DFT results

## ZnTe (P6_422, no. 181), +2.4% equibiaxial strain in (11-20)
WC results
remark: without LO-TO splitting
highest-frequency Γ mode without LO–TO splitting: 202 cm-1
measured: unstrained ZnTe (zinc blende, F-43m): highest zone-centre phonon = 177 cm⁻¹ (single crystal, 300 K, off-resonance Raman)

## AlInGa2N2As2 (Pm)
DFT (PBEsol) results
remark: without LO-TO splitting
highest-frequency Γ mode without LO–TO splitting: 588 cm-1

## hcp Ru (P63/mmc), +2% uniaxial strain along [1-100], other dimensions held
DFT (r2SCAN) results
remark: without LO-TO splitting
highest-frequency Γ mode without LO–TO splitting: 251 cm-1

## SrZnO2 (Pnma, no. 62), P = 8 GPa
hybrid DFT (HSE06) results
remark: without LO-TO splitting
highest-frequency Γ mode without LO–TO splitting: 674 cm-1

## HfThI8 (I-4m2)
CAM-B3LYP+SOC results
remark: without LO-TO splitting
highest-frequency Γ mode without LO–TO splitting: 158 cm-1

## I2Br (C2, no. 5), +3% [010] uniaxial strain, lateral dimensions fixed
r²SCAN+D3(BJ) results
remark: without LO-TO splitting
highest-frequency Γ mode without LO–TO splitting: 166 cm-1

## Mg2SbN (R-3m), on the lattice of Mg2BiN
hybrid DFT (HSE06) results
remark: without LO-TO splitting
highest-frequency Γ mode without LO–TO splitting: 458 cm-1

## Cd2HgZnTe4 (Pmm2)
PET-OMAD-S (machine-learned potential) results
remark: without LO-TO splitting
highest-frequency Γ mode without LO–TO splitting: 175 cm-1

## MnRhF6 (R-3, no. 148), same cell size and shape as CoRhF6
PET-OMat-S (machine-learned potential) results
remark: without LO-TO splitting
highest-frequency Γ mode without LO–TO splitting: 533 cm-1

## Ca2BiSbO6 (C2/m)
SevenNet-0+D3(BJ) (machine-learned potential) results
remark: without LO-TO splitting
highest-frequency Γ mode without LO–TO splitting: 662 cm-1

## CsMgAgTe2 (I-4m2, no. 119)
DFT (PBEsol) results
remark: without LO-TO splitting
highest-frequency Γ mode without LO–TO splitting: 253 cm-1

## ScHfZn4 (P4/mmm, no. 123)
PET-MAD-S 1.6 (machine-learned potential) results
remark: without LO-TO splitting
highest-frequency Γ mode without LO–TO splitting: 224 cm-1

## La2NiSb (Amm2, no. 38), same cell size and shape as Sc2NiSb
hybrid DFT (HSE06) results
remark: without LO-TO splitting
highest-frequency Γ mode without LO–TO splitting: 298 cm-1

## Ta2Co (I4/mcm, no. 140), -2% equibiaxial strain in (001)
DFT (PBEsol) results
remark: without LO-TO splitting
highest-frequency Γ mode without LO–TO splitting: 327 cm-1

## AlIn3N4 (P-43m), on the lattice of ScIn3N4
hybrid DFT (HSE06) results
remark: without LO-TO splitting
highest-frequency Γ mode without LO–TO splitting: 586 cm-1

## BaLa2Cu (P4mm, no. 99)
hybrid DFT (HSE06) results
remark: without LO-TO splitting
highest-frequency Γ mode without LO–TO splitting: 108 cm-1

## BaCu2Sb2 (P4/nmm)
HISS results
remark: without LO-TO splitting
highest-frequency Γ mode without LO–TO splitting: 170 cm-1

## InGa3Al2P6 (P3m1)
PET-OMat-S (machine-learned potential) results
remark: without LO-TO splitting
highest-frequency Γ mode without LO–TO splitting: 443 cm-1

## SrV2O6 (C2/m, no. 12), P = 4 GPa
DFT (PBEsol) results
remark: without LO-TO splitting
highest-frequency Γ mode without LO–TO splitting: 908 cm-1

## SnHf4O9 (C2)
DFT (r2SCAN) results
remark: without LO-TO splitting
highest-frequency Γ mode without LO–TO splitting: 855 cm-1

## Pt2Rh3Al5 (P4/mmm)
MACE-MPA-0 (machine-learned potential) results
remark: without LO-TO splitting
highest-frequency Γ mode without LO–TO splitting: 335 cm-1

## MgF2 (Pa-3)
DFT (PBEsol) results
remark: without LO-TO splitting
highest-frequency Γ mode without LO–TO splitting: 459 cm-1
measured: MgF2 (P42/mnm): highest zone-centre phonon = 515 cm⁻¹ (polarized Raman scattering at room temperature)

## hexagonal Sb2Te (P-3m1), +2% biaxial strain in the (0001) plane
rVV10 results
remark: without LO-TO splitting
highest-frequency Γ mode without LO–TO splitting: 155 cm-1
measured: Sb2Te (P-3m1): highest zone-centre phonon = 162 cm⁻¹ (film, Raman at room temperature)

## BeMgSn2Sb4 (I-42m, no. 121)
rVV10 results
remark: without LO-TO splitting
highest-frequency Γ mode without LO–TO splitting: 438 cm-1